Within PBE+U, the wolframite nickel(II) tungstate (001) surface (slab thickness = 9.8 Å) is found to have a magnetization M of 0.3 Bohr magnetons per atom.
In experiments on bulk OsSbS (P21/c), the band gap is 1.2 eV (powder, 300 K, handbook value). Within TPSS, the (001) surface of OsSbS [P21/c] (11.6 Å film) is found to have a calculated band gap E_g of 0.0 eV.
Ga3PAs2 [P63mc] was studied in HSE06@PBE, where its calculated band gap E_g equals 1.5 eV.
CaAu2O4 [I41/a] was studied in revPBE, where its Γ-point frequency of the computational cell's topmost phonon branch equals 575.1 1/cm.
An isolated sheet of Ga6Te3Se2S was studied in rev-vdW-DF2 (remark: doubtful: it includes the strain energy of another functional's geometry), where its E_form equals -0.4 eV per atom.
Within WC, neutral antimony on the bismuth site (Sb_Bi) in a sheet of BiSbSeTe2 (cell size N_atoms = 35) is found to have a valence band maximum below the vacuum level of 5.2 eV.
Within DFT (PBE), the (110) surface of MoB [I41/amd] (5.5 Å film) is found to have a mean nearest-neighbour distance of 2.048 angstrom, a distance between the top and bottom atomic planes of the slab of 4.385 angstrom and a minimum interatomic distance of 1.804 angstrom.
calcite-type titanium(III) borate [R-3c] was studied in DFT (PBEsol), where its maximum local spin moment equals 0.931 Bohr magnetons.
Within DFT (PBEsol), neutral molybdenum on the tungsten site (Mo_W) in a sheet of WMo2S6 (cell size N_atoms = 36) is found to have an electron affinity (EA) of 4.2 eV.
BaPtSi3 [I4mm] was studied in rVV10, where its N(E) within ~0.4 eV of E_F equals 0.331 states/eV per atom.
ordered Si0.875Ge0.125 [P-43m] was studied in GFN1-xTB (tight binding), where its bulk modulus B equals 82 GPa.
Within PET-OMAD-S (machine-learned potential), ordered CdS0.5Te0.25Se0.25 [Pm] is found to have a volume per atom of 28 Å3/atom.
Within DFT (PBE), a neutral Si vacancy (site 3 of 7) in SnSi7 [R3m] (32-atom cell) is found to have a mean radial displacement of the defect's first coordination shell (positive outward) of -0.242 angstrom and a largest host-atom relaxation distance of 0.321 angstrom.
Within DFT (PBE), the (11-20) surface of CaTiO2Te [P3m1] (7.3 Å film) is found to have a mean nearest-neighbour distance of 2.106 angstrom, a distance between the top and bottom atomic planes of the slab of 6.850 angstrom and a minimum interatomic distance of 1.817 angstrom.
A bismuth atom occupying a germanium lattice site (Bi_Ge) in indium digermanate [Fd-3m] (1-in-8 replacement) was studied in RPBE (remark: doubtful: the moment doesn't fit the electron count, so bands are partly filled on this k-mesh), where its net magnetic moment of the simulation cell (spin only) equals 0.889 Bohr magnetons and its maximum local spin moment equals 0.164 Bohr magnetons.
the Au2AgSn (001) surface [Cmcm] (slab thickness = 4.9 Å) was studied in r2SCAN+D3(BJ), where its calculated band gap E_g equals 0.0 eV.
Within DFT (PBEsol), a tantalum atom occupying a hafnium lattice site (Ta_Hf) in HfFe2 [Fd-3m] (1-in-8 replacement) is found to have a N(E) within ~0.4 eV of E_F of 0.923 states/eV per atom, a spin polarization near E_F of -11.70 %, a net magnetic moment of the simulation cell (spin only) of 24.52 Bohr magnetons and a maximum local spin moment of 1.755 Bohr magnetons.
In the lab, FeAl (Pm-3m) shows a formation enthalpy of -50 kJ/mol, or -0.26 eV/atom (thermochemical measurement). iron monoaluminide [Pm-3m] was studied in DFT (PBEsol), where its E_form equals -0.4 eV per atom.
ordered SnS0.5Se1.5 [Pm] was studied in PBE+D3(BJ), where its E_form equals -0.4 eV per atom.
An isolated sheet of GeSSe [P3m1] (1L) was studied in PBE+D3(BJ), where its mean nearest-neighbour distance equals 2.479 angstrom, its geometric thickness (center to center of the outermost atoms) equals 2.910 angstrom and its a equals 3.506 angstrom.
Within MS2, the (110) surface of IrRh [Pmmm] (8.9 Å film) is found to have a work function of 5.4 eV.
SnGeSb2TeSe4 [Cm] was studied in DFT (PBE) (remark: doubtful: the cell and its end members may not have kept one structure), where its SnGeSb2Te5–SnGeSb2Se5 mixing energy (Cm endmembers as reference) equals 9.264 meV/atom.
KNa2Cl3 [Immm] was studied in PET-OMat-S (machine-learned potential), where its min. optical phonon freq. at Γ (imag. as negative) equals 61.84 1/cm.
Within LAK, Ta3W3C5 [Cm] is found to have a calculated band gap E_g of 0.0 eV.